First-principles data

In the lab, unstrained ZrO2 (monoclinic, P21/c) shows a refractive index of 2.13 (at 589 nm). G0W0+BSE predicts that monoclinic ZrO2 [P21/c] (-1.2% uniaxial deformation along [010]) has an index of refraction at 589 nm (excitons included) of 2.257.

When unstrained Mg2GeO4 (Fd-3m) is measured, the refractive index is 1.769 (powder, at 589 nm, grain immersion in white light). G0W0+BSE gives spinel Mg2GeO4 (-3% uniaxial deformation along [001]) an index of refraction at 589 nm (excitons included) of 1.758.

G0W0+BSE gives orthorhombic Ca2SnO4 [Pbam] an index of refraction at 589 nm (excitons included) of 1.980.

HSE06+BSE gives orthorhombic Na2O [Pnma] an index of refraction at 589 nm (excitons included) of 2.087.